Simulation summary

According to r2SCAN meta-GGA, monoclinic Pd₂Hf₃Si₄ in C2/m has a density of states within about 0.4 eV of the Fermi level of 0.346 states/eV per atom.
At the HSE06 hybrid DFT level, neutral V_Zn (site 1 of 3) in tetragonal La₂AgZn₄Ge₃ in P4̄m2 (relative to the pure elements, supercell of 30 atoms) (remark: doubtful: it includes the strain energy of another functional's geometry) shows a defect formation energy of 0.60 eV.
According to vdW-DF-cx, Ru_Ga in α-AgGaO₂ (1 out of 7) has a net spin moment of the cell of 1.074 μB and a largest spin moment on one atom of 0.850 μB.
According to DFT-LDA, a sheet of Sn3Se4 has a density of states within about 0.4 eV of the Fermi level of 0.487 states/eV per atom.
At the r2SCAN meta-GGA level, Si_C (next to 4 Nb and 2 V) in monoclinic Nb₄VC₅ in C2/m (1 out of 15) shows a substitution energy of 2.40 eV.
At the HSE12 level, Li4Sr4BiSb3 in I4mm (remark: doubtful) shows a mean electron mass of 0.22 electron masses.
At the vdW-DF-cx level, Cl_O (site 6 of 6) in orthorhombic Pb₃Ti₂SnO₉ in Pmm2 (1 out of 18) shows a theoretical widest gap near the Fermi level of 0.986 eV and a theoretical gap between filled and empty levels of 0.000 eV.
At the r²SCAN+rVV10 level, a two-dimensional (2D) nanosheet of tetragonal Ni₅AlSe₂ in I4/mmm (1 ML) shows a work function of 4.94 eV.
At the HSEsol level, orthorhombic Ti₃NTe in Cmcm shows a density of states within about 0.4 eV of the Fermi level of 0.543 states/eV per atom.
At the r2SCAN meta-GGA level, a film with its surfaces parallel to the (112̄0) planes of Mg₄Pt₂GaGe (approximately 11 Å thick, indexed in the ordered unit cell, with Cd on the outermost Mg sites) (remark: doubtful) shows a density of states within about 0.2 eV of the Fermi level of 0.376 states/eV per atom.
At the MEAM (force field) level, CrCo3 in Pm-3m shows a bulk modulus of 204 GPa.
According to r2SCAN meta-GGA, orthorhombic Ni₅As₂(010) in Ibam (11.2 Å slab) has a mean distance to the nearest neighbour of 2.303 Å, a distance between the film's outermost nuclei of 10.37 Å and a shortest distance between two atoms of 2.246 Å.
According to SevenNet-0 (machine-learned potential), tetragonal MgSc₃Fe₂(101) in P4/mmm (11.9 Å slab) has a surface energy of 1.36 J/m².
According to DFT (PBEsol), Fe4Ir4Mn4AlGa3 in P-43m has a density of 11.68 g/cm³, a mean distance to the nearest neighbour of 2.549 Å, a lattice constant a of 5.906 Å, a mean distance from Ga to its 8 nearest neighbours of 2.558 Å and a mean distance from Al to its 8 nearest neighbours of 2.554 Å.
At the HSE06 hybrid DFT level, tetragonal YZrBi in I4/mmm shows a theoretical band gap of 0.00 eV.
According to r2SCAN meta-GGA, tetragonal HfTiNbSn(110) in P4mm (7.4 Å slab) has a work function of 4.37 eV.
When SrGd2O4 (Pnma) is measured, the ordered moment is 6.8 μB (for Gd, 1.6 K, powder neutron diffraction). At the r2SCAN meta-GGA level, SrGd2O4 in Fd-3m shows a largest spin moment on one atom of 6.746 μB.
According to GAM, neutral V_Sb (site 1 of 2) in tetragonal Ca₈Sb₅P in I4̄ (28-site supercell) has a density of states within about 0.4 eV of the Fermi level of 0.361 states/eV per atom.
According to SevenNet-l3i5+D3(BJ) (machine-learned potential), orthorhombic ZnSiO₃(010) in Pnc2 (3.6 Å slab) has a surface energy of 1.25 J/m².
At the DFT-LDA level, Ti3CuAl2 in P2/m shows a density of states within about 0.4 eV of the Fermi level of 0.973 states/eV per atom.
According to r2SCAN meta-GGA, As_N (next to 4 Al) in tetragonal Ga₂Al₃N₄P in I4̄m2 (1 out of 20) has a lattice constant a of 3.322 Å, a lattice constant c of 22.88 Å, a mean distance from the doped site to its 4 nearest neighbours of 2.287 Å and a change in volume per atom of 3.397 %.
According to r²SCAN+D4, neutral V_Al in orthorhombic In₂AlP₃ in C222₁ (relative to the pure elements, supercell of 24 atoms) has a defect formation energy of 5.45 eV.
At the r²SCAN+rVV10 level, neutral V_Ba in monoclinic BaCuCrTe₃ in P2₁/m (relative to the pure elements, supercell of 24 atoms) (remark: doubtful: it includes the strain energy of another functional's geometry) shows a defect formation energy of 4.52 eV.
At the r²SCAN+SOC level, orthorhombic Sr₂Cu₃O₅ in Cmmm shows a density of states within about 0.4 eV of the Fermi level of 0.257 states/eV per atom.